First-principles data

formula; symmetry; case; functional; result; experimental value
Li2UO4; Cmmm; -; hybrid DFT (HSE06); volume 13 Å³ per atom; Li2UO4 (Pnma): volume = 11.73 Å³/atom (diffraction)
Y6Ir4AgAu; I4/mmm; -; MACE-MPA-0 (machine-learned potential); volume 22 Å³ per atom; -
Rh2O3(II)-type Fe2O3; -; +1% [100] uniaxial strain; DFT (PBEsol); "density of states within about 0.4 eV of the Fermi level 0.801 states/eV per atom; spin polarisation near the Fermi level -81.58 %; largest spin moment on one atom 0.859 μB"; unstrained Fe2O3 (α, R-3c): ordered moment = 4.9 μB (for Fe)
bcc In; -; -; AM05; volume 26 Å³ per atom; In (I4/mmm): volume = 26.14 Å³/atom (diffraction)